First-principles data

Task: estimate the DFT (r2SCAN) result for Mn<sub>3</sub>Fe<sub>3</sub>BP<sub>2</sub> (P-62m, no. 189).
Answer: incompressibility 199 GPa

Q: What does r²SCAN+rVV10 give for In<sub>2</sub>Se<sub>3</sub> (Cc, no. 9)?
A: The incompressibility is 28 GPa.
In the lab, In2Se3 (beta' (monoclinic, layered), C2/m) shows a bulk modulus of 41.7 GPa (powder, synchrotron XRD in diamond anvil cell).

Task: estimate the DFT (r2SCAN) result for MgVRuIr (F-43m).
Answer: incompressibility 226 GPa

Task: estimate the DFT (r2SCAN) result for Fe3Ga2Al (Imma).
Answer: incompressibility 136 GPa

Task: estimate the r²SCAN+U result for Mn<sub>2</sub>InSbO<sub>6</sub> (R3, no. 146).
Answer: incompressibility 154 GPa

Q: What does r²SCAN+U+rVV10 give for V2W2O11 (C2/m)?
A: The incompressibility is 134 GPa.

Q: What does r²SCAN+rVV10 give for RaLa<sub>2</sub>SnOS (P4/nmm, no. 129)?
A: The incompressibility is 58 GPa.

Q: What does DFT (r2SCAN) give for KNa<sub>2</sub>Cu<sub>3</sub>P<sub>2</sub> (R-3m, no. 166)?
A: The incompressibility is 39 GPa.

Q: What does DFT (r2SCAN) give for SrCaO2 (P4/mmm)?
A: The incompressibility is 103 GPa.

Task: estimate the DFT (r2SCAN) result for LaAs<sub>2</sub>P<sub>3</sub> (P2<sub>1</sub>/m, no. 11).
Answer: incompressibility 47 GPa

Task: estimate the DFT (r2SCAN) result for SrNb6O16 (Cm).
Answer: incompressibility 150 GPa

Task: estimate the r²SCAN+U result for ZnFe2O4 (P21/m).
Answer: incompressibility 119 GPa
Experiment gives ZnFe2O4 (Fd-3m) a bulk modulus of 174 GPa (powder, synchrotron X-ray diffraction in He or Ne).

Task: estimate the DFT (r2SCAN) result for Fe<sub>2</sub>Co<sub>3</sub>Ga (P-3m1, no. 164).
Answer: incompressibility 207 GPa

Task: estimate the r²SCAN+rVV10 result for Na2Sr7O8 (R-3m).
Answer: incompressibility 88 GPa

Q: What does r²SCAN+rVV10 give for Sc<sub>2</sub>Te<sub>3</sub> (C2/m, no. 12)?
A: The incompressibility is 46 GPa.

Q: What does DFT (r2SCAN) give for Nb<sub>4</sub>Al<sub>4</sub>Si<sub>2</sub>C<sub>9</sub> (P-3m1, no. 164)?
A: The incompressibility is 232 GPa.

Q: What does DFT (r2SCAN) give for NiCu5Ge2 (P4/mmm)?
A: The incompressibility is 156 GPa.

Task: estimate the DFT (r2SCAN) result for Zn<sub>3</sub>V<sub>2</sub>O<sub>8</sub> (P4<sub>3</sub>32, no. 212).
Answer: incompressibility 124 GPa
Experimentally, Zn3V2O8 (Cmce) has a bulk modulus of 120 GPa (298 K, X-ray diffraction).

Task: estimate the DFT (r2SCAN) result for Fe6CoAl (P4/mmm).
Answer: incompressibility 174 GPa

Q: What does DFT-PBEsol give for KNb<sub>13</sub>O<sub>33</sub> (Pmmm, no. 47)?
A: The incompressibility is 70 GPa.

Task: estimate the DFT (r2SCAN) result for TiVZnC (P6<sub>3</sub>mc, no. 186).
Answer: incompressibility 150 GPa

Task: estimate the DFT (r2SCAN) result for SrHf<sub>2</sub>N<sub>3</sub> (P-3m1, no. 164).
Answer: incompressibility 196 GPa

Task: estimate the r²SCAN+U result for NiV<sub>2</sub>O<sub>6</sub> (P2/m, no. 10).
Answer: incompressibility 49 GPa

Q: What does DFT (r2SCAN) give for NbNi<sub>6</sub>As (Pm-3m, no. 221)?
A: The incompressibility is 209 GPa.